Compound; Space group; Case; Functional; Remark; Result; expt.
CuNiMn2O6; R3; -; PBEsol, harmonic; -; "lowest Γ-point optical phonon frequency (PBEsol, negative if imaginary) 165 1/cm; highest Γ-point phonon frequency without LO-TO splitting (PBEsol) 623 1/cm; lowest phonon frequency at cell-doubling q-points (PBEsol, negative if imaginary) 85 1/cm; largest imaginary phonon frequency from PBEsol (shown as negative, 0 if none) 0 1/cm; highest phonon frequency calculated with PBEsol 629 1/cm; mean vibrational frequency calculated with the PBEsol functional 376 1/cm"; -
delafossite copper(I) aluminate; R-3m; -; PBEsol, harmonic; -; "lowest Γ-point optical phonon frequency (PBEsol, negative if imaginary) 154 1/cm; highest Γ-point phonon frequency without LO-TO splitting (PBEsol) 752 1/cm; lowest phonon frequency at cell-doubling q-points (PBEsol, negative if imaginary) 75 1/cm; largest imaginary phonon frequency from PBEsol (shown as negative, 0 if none) 0 1/cm; highest phonon frequency calculated with PBEsol 856 1/cm; mean vibrational frequency calculated with the PBEsol functional 410 1/cm"; highest zone-centre phonon 767.2 cm⁻¹ (rhombohedral delafossite, Raman spectroscopy)
CsI3 (caesium triiodide); R-3m; element: Cs; PBEsol, harmonic; -; "lowest Γ-point optical phonon frequency (PBEsol, negative if imaginary) 34 1/cm; highest Γ-point phonon frequency without LO-TO splitting (PBEsol) 138 1/cm; lowest phonon frequency at cell-doubling q-points (PBEsol, negative if imaginary) 5 1/cm; largest imaginary phonon frequency from PBEsol (shown as negative, 0 if none) 0 1/cm; highest phonon frequency calculated with PBEsol 172 1/cm; mean vibrational frequency calculated with the PBEsol functional 58 1/cm"; CsI3 (Pnma): highest zone-centre phonon 149 cm⁻¹ (far-IR spectroscopy)
Li2TiSiO5 (lithium titanosilicate); P4/nmm; -; PBEsol, harmonic; -; "lowest Γ-point optical phonon frequency (PBEsol, negative if imaginary) -35 1/cm; highest Γ-point phonon frequency without LO-TO splitting (PBEsol) 983 1/cm; lowest phonon frequency at cell-doubling q-points (PBEsol, negative if imaginary) -91 1/cm; largest imaginary phonon frequency from PBEsol (shown as negative, 0 if none) -91 1/cm; highest phonon frequency calculated with PBEsol 1027 1/cm"; -
LiRaBr3; Pm-3m; -; PBEsol, harmonic; -; "lowest Γ-point optical phonon frequency (PBEsol, negative if imaginary) 30 1/cm; highest Γ-point phonon frequency without LO-TO splitting (PBEsol) 284 1/cm; lowest phonon frequency at cell-doubling q-points (PBEsol, negative if imaginary) -49 1/cm; largest imaginary phonon frequency from PBEsol (shown as negative, 0 if none) -49 1/cm; highest phonon frequency calculated with PBEsol 331 1/cm; wavenumber of the octahedral tilting phonon from DFT-PBEsol (imaginary modes listed as negative) -49 1/cm"; -
B2 YZn; -; -; PBEsol, harmonic; -; "lowest Γ-point optical phonon frequency (PBEsol, negative if imaginary) 148 1/cm; highest Γ-point phonon frequency without LO-TO splitting (PBEsol) 148 1/cm; lowest phonon frequency at cell-doubling q-points (PBEsol, negative if imaginary) 42 1/cm; largest imaginary phonon frequency from PBEsol (shown as negative, 0 if none) 0 1/cm; highest phonon frequency calculated with PBEsol 174 1/cm; mean vibrational frequency calculated with the PBEsol functional 113 1/cm"; -
Ni3MnO6; R3; -; PBEsol, harmonic; -; "lowest Γ-point optical phonon frequency (PBEsol, negative if imaginary) 188 1/cm; highest Γ-point phonon frequency without LO-TO splitting (PBEsol) 616 1/cm; lowest phonon frequency at cell-doubling q-points (PBEsol, negative if imaginary) 139 1/cm; largest imaginary phonon frequency from PBEsol (shown as negative, 0 if none) 0 1/cm; highest phonon frequency calculated with PBEsol 619 1/cm; mean vibrational frequency calculated with the PBEsol functional 392 1/cm"; -
AlB2-type scandium diboride; P6/mmm; -; PBEsol, harmonic; -; "lowest Γ-point optical phonon frequency (PBEsol, negative if imaginary) 426 1/cm; highest Γ-point phonon frequency without LO-TO splitting (PBEsol) 768 1/cm; lowest phonon frequency at cell-doubling q-points (PBEsol, negative if imaginary) 264 1/cm; largest imaginary phonon frequency from PBEsol (shown as negative, 0 if none) 0 1/cm; highest phonon frequency calculated with PBEsol 803 1/cm; mean vibrational frequency calculated with the PBEsol functional 492 1/cm"; -
NaCaBi; Pnma; element: Na; PBEsol, harmonic; -; "lowest Γ-point optical phonon frequency (PBEsol, negative if imaginary) 52 1/cm; highest Γ-point phonon frequency without LO-TO splitting (PBEsol) 186 1/cm; lowest phonon frequency at cell-doubling q-points (PBEsol, negative if imaginary) 39 1/cm; largest imaginary phonon frequency from PBEsol (shown as negative, 0 if none) 0 1/cm; highest phonon frequency calculated with PBEsol 213 1/cm; mean vibrational frequency calculated with the PBEsol functional 113 1/cm"; -
ScAuGe; P-6m2; element: Au; PBEsol, harmonic; -; "lowest Γ-point optical phonon frequency (PBEsol, negative if imaginary) 75 1/cm; highest Γ-point phonon frequency without LO-TO splitting (PBEsol) 252 1/cm; lowest phonon frequency at cell-doubling q-points (PBEsol, negative if imaginary) 53 1/cm; largest imaginary phonon frequency from PBEsol (shown as negative, 0 if none) 0 1/cm; highest phonon frequency calculated with PBEsol 255 1/cm; mean vibrational frequency calculated with the PBEsol functional 152 1/cm"; -
BaSmCu2O5; P4/mmm; -; PBEsol, harmonic; -; "lowest Γ-point optical phonon frequency (PBEsol, negative if imaginary) 82 1/cm; highest Γ-point phonon frequency without LO-TO splitting (PBEsol) 513 1/cm; lowest phonon frequency at cell-doubling q-points (PBEsol, negative if imaginary) 53 1/cm; largest imaginary phonon frequency from PBEsol (shown as negative, 0 if none) 0 1/cm; highest phonon frequency calculated with PBEsol 529 1/cm; mean vibrational frequency calculated with the PBEsol functional 268 1/cm"; -
GaBAs2; I-42d; -; harmonic phonons (PBEsol, with r2SCAN's Born charges); -; "lowest Γ-point optical phonon frequency (PBEsol, negative if imaginary) 101 1/cm; highest Γ-point phonon frequency without LO-TO splitting (PBEsol) 607 1/cm; lowest phonon frequency at cell-doubling q-points (PBEsol, negative if imaginary) 83 1/cm; largest imaginary phonon frequency from PBEsol (shown as negative, 0 if none) 0 1/cm; maximum phonon frequency (PBEsol) 612 1/cm; mean vibrational frequency calculated with the PBEsol functional 288 1/cm"; -
RbNa2CuCl4; Cmcm; element: Cu; PBEsol, harmonic; -; "lowest Γ-point optical phonon frequency (PBEsol, negative if imaginary) -26 1/cm; highest Γ-point phonon frequency without LO-TO splitting (PBEsol) 258 1/cm; lowest phonon frequency at cell-doubling q-points (PBEsol, negative if imaginary) -5 1/cm; largest imaginary phonon frequency from PBEsol (shown as negative, 0 if none) -26 1/cm; highest phonon frequency calculated with PBEsol 261 1/cm"; -
Be2PdS3; P-4m2; -; PBEsol, harmonic; -; "lowest Γ-point optical phonon frequency (PBEsol, negative if imaginary) 61 1/cm; highest Γ-point phonon frequency without LO-TO splitting (PBEsol) 654 1/cm; lowest phonon frequency at cell-doubling q-points (PBEsol, negative if imaginary) 24 1/cm; largest imaginary phonon frequency from PBEsol (shown as negative, 0 if none) 0 1/cm; highest phonon frequency calculated with PBEsol 657 1/cm; mean vibrational frequency calculated with the PBEsol functional 350 1/cm"; -
CsAc2CuSeS3; Cmcm; element: Cu; PBEsol, harmonic; -; "lowest Γ-point optical phonon frequency (PBEsol, negative if imaginary) 34 1/cm; highest Γ-point phonon frequency without LO-TO splitting (PBEsol) 323 1/cm; lowest phonon frequency at cell-doubling q-points (PBEsol, negative if imaginary) 21 1/cm; largest imaginary phonon frequency from PBEsol (shown as negative, 0 if none) 0 1/cm; highest phonon frequency calculated with PBEsol 330 1/cm; mean vibrational frequency calculated with the PBEsol functional 135 1/cm"; -
BaAg2As2; I4/mmm; element: Ag; PBEsol, harmonic; -; "lowest Γ-point optical phonon frequency (PBEsol, negative if imaginary) -21 1/cm; highest Γ-point phonon frequency without LO-TO splitting (PBEsol) 174 1/cm; lowest phonon frequency at cell-doubling q-points (PBEsol, negative if imaginary) -26 1/cm; largest imaginary phonon frequency from PBEsol (shown as negative, 0 if none) -26 1/cm; highest phonon frequency calculated with PBEsol 174 1/cm"; -
TmCuNiMnO6; R3; -; PBEsol, harmonic; relaxed again to a c axis 9% longer than its try's; "lowest Γ-point optical phonon frequency (PBEsol, negative if imaginary) 105 1/cm; highest Γ-point phonon frequency without LO-TO splitting (PBEsol) 655 1/cm; lowest phonon frequency at cell-doubling q-points (PBEsol, negative if imaginary) 65 1/cm; largest imaginary phonon frequency from PBEsol (shown as negative, 0 if none) 0 1/cm; highest phonon frequency calculated with PBEsol 680 1/cm; mean vibrational frequency calculated with the PBEsol functional 360 1/cm"; -
RbAc2CuTeSe3; Cmcm; element: Rb; PBEsol, harmonic; -; "lowest Γ-point optical phonon frequency (PBEsol, negative if imaginary) 25 1/cm; highest Γ-point phonon frequency without LO-TO splitting (PBEsol) 203 1/cm; lowest phonon frequency at cell-doubling q-points (PBEsol, negative if imaginary) 16 1/cm; largest imaginary phonon frequency from PBEsol (shown as negative, 0 if none) 0 1/cm; highest phonon frequency calculated with PBEsol 208 1/cm; mean vibrational frequency calculated with the PBEsol functional 98 1/cm"; -
BiSb (bismuth antimonide); Fm-3m; -; PBEsol, harmonic; -; "lowest Γ-point optical phonon frequency (PBEsol, negative if imaginary) -100 1/cm; highest Γ-point phonon frequency without LO-TO splitting (PBEsol) -100 1/cm; lowest phonon frequency at cell-doubling q-points (PBEsol, negative if imaginary) 17 1/cm; largest imaginary phonon frequency from PBEsol (shown as negative, 0 if none) -100 1/cm; highest phonon frequency calculated with PBEsol 134 1/cm"; -
TbMnO3 (terbium manganite); Cmcm; -; PBEsol, harmonic; -; "lowest Γ-point optical phonon frequency (PBEsol, negative if imaginary) -80 1/cm; highest Γ-point phonon frequency without LO-TO splitting (PBEsol) 594 1/cm; lowest phonon frequency at cell-doubling q-points (PBEsol, negative if imaginary) -223 1/cm; largest imaginary phonon frequency from PBEsol (shown as negative, 0 if none) -223 1/cm; highest phonon frequency calculated with PBEsol 595 1/cm"; TbMnO3 (orthorhombic perovskite, Pnma): highest zone-centre phonon 644.4 cm⁻¹ (single crystal, 300 K, far-infrared reflectivity)
SnIr2Se2S; Pm; element: Sn; PBEsol, harmonic; -; "lowest Γ-point optical phonon frequency (PBEsol, negative if imaginary) 93 1/cm; highest Γ-point phonon frequency without LO-TO splitting (PBEsol) 335 1/cm; lowest phonon frequency at cell-doubling q-points (PBEsol, negative if imaginary) 57 1/cm; largest imaginary phonon frequency from PBEsol (shown as negative, 0 if none) 0 1/cm; highest phonon frequency calculated with PBEsol 341 1/cm; mean vibrational frequency calculated with the PBEsol functional 189 1/cm"; -
ε-titanium(II) hydride; -; element: H; PBEsol, harmonic; -; "lowest Γ-point optical phonon frequency (PBEsol, negative if imaginary) 1144 1/cm; highest Γ-point phonon frequency without LO-TO splitting (PBEsol) 1372 1/cm; lowest phonon frequency at cell-doubling q-points (PBEsol, negative if imaginary) 171 1/cm; largest imaginary phonon frequency from PBEsol (shown as negative, 0 if none) 0 1/cm; highest phonon frequency calculated with PBEsol 1399 1/cm; mean vibrational frequency calculated with the PBEsol functional 922 1/cm"; -
SmCuO3; R-3c; -; PBEsol, harmonic; -; "lowest Γ-point optical phonon frequency (PBEsol, negative if imaginary) 55 1/cm; highest Γ-point phonon frequency without LO-TO splitting (PBEsol) 616 1/cm; lowest phonon frequency at cell-doubling q-points (PBEsol, negative if imaginary) 61 1/cm; largest imaginary phonon frequency from PBEsol (shown as negative, 0 if none) 0 1/cm; highest phonon frequency calculated with PBEsol 616 1/cm; mean vibrational frequency calculated with the PBEsol functional 301 1/cm"; -
Si4O5(PO4)2; P-1; -; PBEsol, harmonic; -; "lowest Γ-point optical phonon frequency (PBEsol, negative if imaginary) 63 1/cm; highest Γ-point phonon frequency without LO-TO splitting (PBEsol) 1211 1/cm; lowest phonon frequency at cell-doubling q-points (PBEsol, negative if imaginary) 14 1/cm; largest imaginary phonon frequency from PBEsol (shown as negative, 0 if none) 0 1/cm; highest phonon frequency calculated with PBEsol 1275 1/cm; mean vibrational frequency calculated with the PBEsol functional 553 1/cm"; -
TiW2NiB3; Cmcm; -; PBEsol, harmonic; -; "lowest Γ-point optical phonon frequency (PBEsol, negative if imaginary) 111 1/cm; highest Γ-point phonon frequency without LO-TO splitting (PBEsol) 706 1/cm; lowest phonon frequency at cell-doubling q-points (PBEsol, negative if imaginary) 64 1/cm; largest imaginary phonon frequency from PBEsol (shown as negative, 0 if none) 0 1/cm; highest phonon frequency calculated with PBEsol 707 1/cm; mean vibrational frequency calculated with the PBEsol functional 374 1/cm"; -
CsLa2CuSe4; Cmcm; element: Cu; PBEsol, harmonic; -; "lowest Γ-point optical phonon frequency (PBEsol, negative if imaginary) 33 1/cm; highest Γ-point phonon frequency without LO-TO splitting (PBEsol) 202 1/cm; lowest phonon frequency at cell-doubling q-points (PBEsol, negative if imaginary) 20 1/cm; largest imaginary phonon frequency from PBEsol (shown as negative, 0 if none) 0 1/cm; highest phonon frequency calculated with PBEsol 215 1/cm; mean vibrational frequency calculated with the PBEsol functional 113 1/cm"; -
HfGe; Fm-3m; element: Ge; PBEsol, harmonic; -; "lowest Γ-point optical phonon frequency (PBEsol, negative if imaginary) 228 1/cm; highest Γ-point phonon frequency without LO-TO splitting (PBEsol) 228 1/cm; lowest phonon frequency at cell-doubling q-points (PBEsol, negative if imaginary) 68 1/cm; largest imaginary phonon frequency from PBEsol (shown as negative, 0 if none) 0 1/cm; highest phonon frequency calculated with PBEsol 231 1/cm; mean vibrational frequency calculated with the PBEsol functional 158 1/cm"; -
KF3; R-3m; -; PBEsol, harmonic; -; "lowest Γ-point optical phonon frequency (PBEsol, negative if imaginary) 107 1/cm; highest Γ-point phonon frequency without LO-TO splitting (PBEsol) 470 1/cm; lowest phonon frequency at cell-doubling q-points (PBEsol, negative if imaginary) 50 1/cm; largest imaginary phonon frequency from PBEsol (shown as negative, 0 if none) 0 1/cm; highest phonon frequency calculated with PBEsol 643 1/cm; mean vibrational frequency calculated with the PBEsol functional 205 1/cm"; -
Sm2ZnGe2; P4/mbm; element: Zn; PBEsol, harmonic; -; "lowest Γ-point optical phonon frequency (PBEsol, negative if imaginary) 38 1/cm; highest Γ-point phonon frequency without LO-TO splitting (PBEsol) 238 1/cm; lowest phonon frequency at cell-doubling q-points (PBEsol, negative if imaginary) 37 1/cm; largest imaginary phonon frequency from PBEsol (shown as negative, 0 if none) 0 1/cm; highest phonon frequency calculated with PBEsol 238 1/cm; mean vibrational frequency calculated with the PBEsol functional 126 1/cm"; -
ThSbN; P4/nmm; -; PBEsol, harmonic; -; "lowest Γ-point optical phonon frequency (PBEsol, negative if imaginary) -19 1/cm; highest Γ-point phonon frequency without LO-TO splitting (PBEsol) 508 1/cm; lowest phonon frequency at cell-doubling q-points (PBEsol, negative if imaginary) -29 1/cm; largest imaginary phonon frequency from PBEsol (shown as negative, 0 if none) -29 1/cm; highest phonon frequency calculated with PBEsol 622 1/cm"; -
Rb2KAlF6; Fm-3m; -; PBEsol, harmonic; -; "lowest Γ-point optical phonon frequency (PBEsol, negative if imaginary) -31 1/cm; highest Γ-point phonon frequency without LO-TO splitting (PBEsol) 563 1/cm; lowest phonon frequency at cell-doubling q-points (PBEsol, negative if imaginary) -22 1/cm; largest imaginary phonon frequency from PBEsol (shown as negative, 0 if none) -31 1/cm; highest phonon frequency calculated with PBEsol 629 1/cm"; -
NaIrP2O7; P-31c; -; PBEsol, harmonic; -; "lowest Γ-point optical phonon frequency (PBEsol, negative if imaginary) -61 1/cm; highest Γ-point phonon frequency without LO-TO splitting (PBEsol) 1131 1/cm; lowest phonon frequency at cell-doubling q-points (PBEsol, negative if imaginary) -64 1/cm; largest imaginary phonon frequency from PBEsol (shown as negative, 0 if none) -64 1/cm; highest phonon frequency calculated with PBEsol 1177 1/cm"; -